G0W0 with the Bethe-Salpeter equation (from r2SCAN) run on sulvanite-type copper niobium sulfide (remark: estimated for the indirect exciton, with the direct one at 2.39 eV) finished: calculated G0W0+BSE optical gap = 2.00 eV
r2SCAN+rVV10 run on Tl2VO3 (I4mm) finished: volume = 17.2 Å^3/atom
r2SCAN+rVV10 run on AlHSe (P21/m) finished: magnetic moment per atom = 0.00 μ_B/atom
r2SCAN+rVV10 run on Ca5H (R-3m) finished: crystallographic density Dx = 1.66 g cm⁻³, cohesive energy = 2.32 eV atom⁻¹, N(EF) = 0.80 per eV per atom
r²SCAN run on SrHgIn3 (I4mm) finished: volume = 27.9 Å^3/atom
r²SCAN run on ordered W0.5Mo0.5CrRh3 (Amm2) finished: volume = 13.9 Å^3/atom
PBE force theorem, Monte Carlo run on cubic calcium ferrate(IV), transition: Curie finished: force-theorem Curie point = 807 K
GGA-PBE run on Ni3Be5Si (P3m1) finished: bulk modulus K = 166 GPa
a study of an altermagnet's splitting in HSE06 (with r2SCAN+U's k-mesh correction) run on NiFeO(AsO4) (Pnma) (remark: from a coarse k-mesh) finished: mean AM spin splitting at the HSE06 level = 0.020 eV
GGA-PBE run on Na3MnCrS5 (C2/m) finished: calculated minimum direct band gap = 0.68 eV
r²SCAN run on lithium nickel dioxide (P2/c) finished: calculated minimum direct band gap = 0.70 eV; vs measured: LiNiO2 (R-3m): band gap 0.4 eV (powder)
r²SCAN run on Zr4PtSi4 (Amm2) finished: calculated band-gap energy = 0.00 eV
r²SCAN run on ordered Hf0.5Ti0.5Co3BeB (P6/mmm), no spin finished: bulk modulus K = 220 GPa
GGA-PBE run on MgScAlO4 (P2/m) finished: volume = 11.0 Å^3/atom
GGA-PBE run on Cs4Ag3SrF12 (Im-3) finished: crystallographic density Dx = 4.89 g cm⁻³, decomposition energy (negative if stable) = 31 meV/atom, cohesive energy = 3.53 eV atom⁻¹
GGA-PBE run on Ta3Ni5 (P4/mmm) finished: volume = 13.6 Å^3/atom
GGA-PBE run on Cs2AcBr5 (Cmcm) finished: crystallographic density Dx = 4.09 g cm⁻³, decomposition energy (negative if stable) = 16 meV/atom, cohesive energy = 3.48 eV atom⁻¹
r2SCAN+U+rVV10 run on caesium chromium tribromide (C2/c) finished: maximum magnetic moment on an individual atom = 3.55 μ_B, saturation magnetization = 0.00 T, energy of the lowest non-ferromagnetic order relative to the ferromagnetic state = -28 meV per magnetic atom
r²SCAN run on LiMg4Ni2Sb3 (P3m1), no spin finished: E_f = -0.29 eV atom⁻¹
r²SCAN run on KTcCuH9 (Amm2) finished: crystallographic density Dx = 2.70 g cm⁻³, decomposition energy (negative if stable) = 32 meV/atom, cohesive energy = 2.78 eV atom⁻¹
r2SCAN+rVV10 run on PbCuO(OH)5 (P1) finished: E_f = -0.91 eV atom⁻¹
r²SCAN run on Ca2MnCo3Si4 (C222) finished: E_f = -0.49 eV atom⁻¹
HSEsol run on CsTlTiO3 (P2_1/m) finished: volume = 19.6 Å^3/atom
r2SCAN+rVV10 run on Tl2AgVS4 (Fddd) finished: crystallographic density Dx = 5.75 g cm⁻³, decomposition energy (negative if stable) = -16 meV/atom, cohesive energy = 3.79 eV atom⁻¹
r²SCAN run on TlCu2O4 (C2/c) finished: volume = 10.9 Å^3/atom
GW (G₀W₀@r2SCAN) run on Ra2HfO4 (I4/mmm), start: r²SCAN finished: calculated band-gap energy = 5.04 eV
r²SCAN run on NaGaBr2F2 (Cmcm) finished: calculated band-gap energy = 3.61 eV
r2SCAN+rVV10 run on (C4H4N2)(C2Br4) (P-1) finished: crystallographic density Dx = 2.76 g cm⁻³, decomposition energy (negative if stable) = 387 meV/atom, cohesive energy = 4.29 eV atom⁻¹
r²SCAN run on Mo3S4 (P-1) finished: crystallographic density Dx = 6.07 g cm⁻³, decomposition energy (negative if stable) = 75 meV/atom, cohesive energy = 4.86 eV atom⁻¹, N(EF) = 0.34 per eV per atom; vs measured: Mo3S4 (R-3): density 5.2 g/cm³ (X-ray density from lattice parameters)
scattering in proportion to the density of states in r2SCAN with spin-orbit coupling run on CsInBiSb (C2/m), temperature: 300, doping: 20 finished: S (n-type, 10²⁰ cm⁻³, 300 K, τ ∝ 1/DOS) = -67 μV/K, Seebeck coefficient α at 300 K for 10²⁰ cm⁻³ hole doping with relaxation time τ ∝ 1/DOS = 28 μV/K
r²SCAN run on Ba4CoTi3O11 (I4mm) finished: volume = 13.7 Å^3/atom
r2SCAN+rVV10 run on Na2Ni5Co2O14 (C2) finished: shear modulus μ = 37 GPa, modulus of elasticity = 96 GPa